DFT results

| formula | space group | case | functional | remark | result | experiment |
|---|---|---|---|---|---|---|
| IrB₂ | Pmmn, orthorhombic | at 20 GPa | DFT-PBEsol | - | D(E) averaged from about 0.2 eV below to about 0.2 eV above EF 0.258 states/eV per atom | - |
| Ti₆Ga₂C | P4/mmm, tetragonal | - | BEEF-vdW | - | D(E) averaged from about 0.2 eV below to about 0.2 eV above EF 1.065 states/eV per atom | - |
| Ti₂Ag | I4/mmm, tetragonal | -2.25% uniaxial strain along [001], other dimensions held | hybrid DFT (HSE06) | - | D(E) averaged from about 0.2 eV below to about 0.2 eV above EF 0.349 states/eV per atom; Fermi-surface average of vF 5.524 10⁵ m/s; strain energy per atom 3.852 meV atom⁻¹; stress along the uniaxial loading direction (positive for tension) -3.254 GPa | - |
| In₂Ga₃As₂Bi₃ | Imm2, orthorhombic | - | DFT (r2SCAN) | - | D(E) averaged from about 0.2 eV below to about 0.2 eV above EF 0.064 states/eV per atom | - |
| Sr₅Ba | P4/mmm, tetragonal | - | r2SCAN-L | - | D(E) averaged from about 0.2 eV below to about 0.2 eV above EF 1.449 states/eV per atom | - |
| Hf2FePb | Cmcm | - | DFT (r2SCAN) | - | D(E) averaged from about 0.2 eV below to about 0.2 eV above EF 0.500 states/eV per atom; spin polarisation of the electronic states near the Fermi level -23.01 %; largest local magnetic moment (spin contribution) 1.760 μB | - |
| AlYMg2 | Fm-3m | - | WC | - | D(E) averaged from about 0.2 eV below to about 0.2 eV above EF 0.438 states/eV per atom; Fermi-surface average of vF 5.715 10⁵ m/s | - |
| SrPt₂GaAl | I4̄m2, tetragonal | - | r2SCAN+rVV10 | - | D(E) averaged from about 0.2 eV below to about 0.2 eV above EF 0.439 states/eV per atom | - |
| NbSi₂ | Cmcm, orthorhombic | - | hybrid DFT (HSE06) | - | D(E) averaged from about 0.2 eV below to about 0.2 eV above EF 0.307 states/eV per atom; Hill-averaged shear modulus GH 92.33 GPa; isotropic Young's modulus in the Voigt–Reuss–Hill (VRH) scheme 234.8 GPa; Poisson's ratio (Hill) 0.271; longitudinal wave velocity of the polycrystalline aggregate 7.268 km s⁻¹; polycrystalline shear wave velocity 4.072 km s⁻¹ | NbSi2 (P6222): shear modulus 153.2 GPa (single crystal, resonant ultrasound spectroscopy), Young's modulus 362.8 GPa; NbSi2 (P6422): Poisson's ratio 0.18 (single crystal, isotropic average of resonant ultrasound elastic constants) |
| MgLaNi₂P₂ | P3̄m1, trigonal | - | HSE12s | - | D(E) averaged from about 0.2 eV below to about 0.2 eV above EF 0.325 states/eV per atom | - |
| RaCr2Bi2 | I4/mmm | at 2 GPa | TM | - | D(E) averaged from about 0.2 eV below to about 0.2 eV above EF 0.562 states/eV per atom; largest local magnetic moment (spin contribution) 3.691 μB | - |
| VRe7 | P4/mmm | - | hybrid DFT (HSE06) | - | D(E) averaged from about 0.2 eV below to about 0.2 eV above EF 0.573 states/eV per atom; Hill-averaged shear modulus GH 175.8 GPa; isotropic Young's modulus in the Voigt–Reuss–Hill (VRH) scheme 456.9 GPa; second-order elastic constant C11 625.8 GPa; second-order elastic constant C12 225.7 GPa; second-order elastic constant C13 295.9 GPa | - |
| Rb₂CoF₄ | I4/mmm, tetragonal | +2% uniaxial strain along [110] | DFT-PBEsol | - | D(E) averaged from about 0.2 eV below to about 0.2 eV above EF 0.780 states/eV per atom; spin polarisation of the electronic states near the Fermi level -100 %; largest local magnetic moment (spin contribution) 2.672 μB; strain energy per atom 1.092 meV atom⁻¹; stress along the uniaxial loading direction (positive for tension) 1.204 GPa | - |
| Ru₃NiSi₄ | R3, rhombohedral | - | vdW-DF2 | - | D(E) averaged from about 0.2 eV below to about 0.2 eV above EF 0.653 states/eV per atom | - |
| C11b Cr₂Al | - | -2% uniaxial strain along [100] | DFT (r2SCAN) | - | D(E) averaged from about 0.2 eV below to about 0.2 eV above EF 0.776 states/eV per atom; Fermi-surface average of vF 3.043 10⁵ m/s; strain energy per atom 5.106 meV atom⁻¹; stress along the uniaxial loading direction (positive for tension) -6.733 GPa | - |
| Ni4AgSn2Sb | I4/mmm | - | SOGGA11 | - | D(E) averaged from about 0.2 eV below to about 0.2 eV above EF 0.753 states/eV per atom | - |
| Ag₆InSb | I4/mmm, tetragonal | - | HISS | - | D(E) averaged from about 0.2 eV below to about 0.2 eV above EF 0.186 states/eV per atom | - |
| AlB2-type CrB₂ | - | - | DFT (r2SCAN) | - | D(E) averaged from about 0.2 eV below to about 0.2 eV above EF 0.392 states/eV per atom; Fermi-surface average of vF 3.288 10⁵ m/s; spin polarisation of the electronic states near the Fermi level 68.64 %; largest local magnetic moment (spin contribution) 2.061 μB | ordered moment 0.5 μB (hexagonal C32 (AlB2-type), single crystal, for Cr, neutron scattering) |
| Fe₅Si | P3̄m1, trigonal | -1% biaxial strain in the (0001) plane | r2SCAN+rVV10 | - | D(E) averaged from about 0.2 eV below to about 0.2 eV above EF 0.647 states/eV per atom; spin polarisation of the electronic states near the Fermi level -44.25 %; largest local magnetic moment (spin contribution) 2.626 μB | - |
| Ti6TlInN2 | P4/mmm | - | vdW-DF2 | doubtful: the average over energy may be far from the value at the Fermi level itself, and can even change the other way | D(E) averaged from about 0.2 eV below to about 0.2 eV above EF 1.149 states/eV per atom | - |
| PdNiInSn | P4mm, tetragonal | -3.6% uniaxial strain along [001], other dimensions held | vdW-DF2 | - | D(E) averaged from about 0.2 eV below to about 0.2 eV above EF 0.445 states/eV per atom; Fermi-surface average of vF 6.405 10⁵ m/s | - |
| Bi₅As₄Te | Immm, orthorhombic | - | mBEEF | - | D(E) averaged from about 0.2 eV below to about 0.2 eV above EF 0.363 states/eV per atom | - |
| V₂Pt₃ | Immm, orthorhombic | -1.5% biaxial strain in the (100) plane | OFR2 | - | D(E) averaged from about 0.2 eV below to about 0.2 eV above EF 0.839 states/eV per atom | - |
| HfCr₂C₂ | R3̄m, rhombohedral | - | DFT (r2SCAN) | doubtful: a missing or small moment may come from starting with too little spin, or none | D(E) averaged from about 0.2 eV below to about 0.2 eV above EF 0.807 states/eV per atom | - |